First-principles data

Compound, Symmetry, Case, Theory, Remark, Result, experimental value
alpha-WB, I41/amd, at 10 GPa, HSE06, -, calculated band gap 0.00 eV, "WB (I41/amd) at ambient pressure: band gap = 0 eV (a metal, no gap)"
Y2N3, "P-3m1, trigonal", -, r²SCAN, without LO-TO splitting, highest zone-center phonon 426 cm-1, -
Ni2Fe2Co3, "Imm2, orthorhombic", under 15 GPa, HSE06, -, calculated band gap 0.00 eV, -
Sc6ZrTiO2, Cm, on the lattice of Sc6HfZrO2, PBEsol, -, bulk modulus 84 GPa, -
Sc3Co2Zn, P4/mmm, spins ferromagnetic, HSE06, -, calculated band gap 0.00 eV, -
NiMn5, "Amm2, orthorhombic", +3% axial strain in the [010] direction, r²SCAN, -, longest distance from Mn to its first shell of neighbours 2.523 Å; mean transverse strain -0.999 %, -
SnAlV4, "I422, tetragonal", -, HSE06, -, volume 15.6 Å³/atom, -
ZnHg2CdTe4, "R3m, rhombohedral", -, PBEsol, -, lattice constant a 4.528 Å; lattice constant c 44.38 Å; density 6.887 g/cm³; mean distance to the nearest neighbour 2.746 Å, -
PtCa2O4, "Cmmm, orthorhombic", -, PBEsol, -, formation energy -2.11 eV/atom, -
Co2WNb2Ti, "I4mm, tetragonal", "(001) biaxial strain, ε = -1.5%", PBEsol, -, volume 14.2 Å³/atom, -
CoTaHfSi2, "I-4m2, tetragonal", -, MS0, doubtful: it includes the strain energy of another functional's geometry, formation energy -0.28 eV/atom, -
CdGeP2, Cm, -, r²SCAN, -, density of states within about 0.4 eV of the Fermi level 0.221 states/eV per atom, -
Cu4Au3Rh, "I4/mmm, tetragonal", -, HISS, -, density of states within about 0.2 eV of the Fermi level 0.263 states/eV per atom; shear modulus (Hill average) 44.31 GPa; Young's modulus (Hill average) 121.2 GPa; elastic constant C11 218.9 GPa; elastic constant C12 103.9 GPa; elastic constant C13 143.1 GPa, -
LiBaBiICl5, P1, -, r²SCAN, -, volume 31.6 Å³/atom, -
Ti3SiC4, "P-6m2, hexagonal", -, RPA@r2SCAN, -, formation energy 0.27 eV/atom, -
AgMnSi, P4/nmm, -, PBEsol, -, bulk modulus 134 GPa, -
BiCuO2, "P63/mmc, hexagonal", -, N12-SX, doubtful: the result may have an error that comes from the set-up or the analysis, onset of strong absorption (10 per μm) 3.782 eV; reflectance at 589 nm 16.58 %; refractive index at 589 nm 2.374; refractive index at 193 nm 2.415; extinction coefficient at 193 nm 1.226, -
Ga2B2NAs3, "Amm2, orthorhombic", -, r²SCAN, -, formation energy 0.11 eV/atom, -
AlRh2W, "P4/mmm, tetragonal", "(100) biaxial strain, ε = +1%", HSE06, -, calculated band gap 0.00 eV, -
PtCo8, "I4/mmm, tetragonal", -, HSE06, "doubtful: the cells may differ in a second way, such as a distortion that only some of them made, so their differences needn't come from the stated change", density of states within about 0.2 eV of the Fermi level 0.226 states/eV per atom; spin polarisation near the Fermi level -25.15 %; largest spin moment on one atom 2.203 μB, -
W2HfN, "P4/nmm, tetragonal", lattice parameters set to HfTa2N values, HSE12s+SOC, -, density of states within about 0.2 eV of the Fermi level 0.329 states/eV per atom, -
BaTiS4, C2/c, -1% biaxial strain in the (100) plane, r²SCAN, -, calculated band gap 1.64 eV, -
MgZn3SSe3, P3m1, -, SG4, -, volume 22.4 Å³/atom, -
Ni5In3, Cmmm, -, SevenNet-l3i5 (machine-learned potential), -, formation energy -0.08 eV/atom, -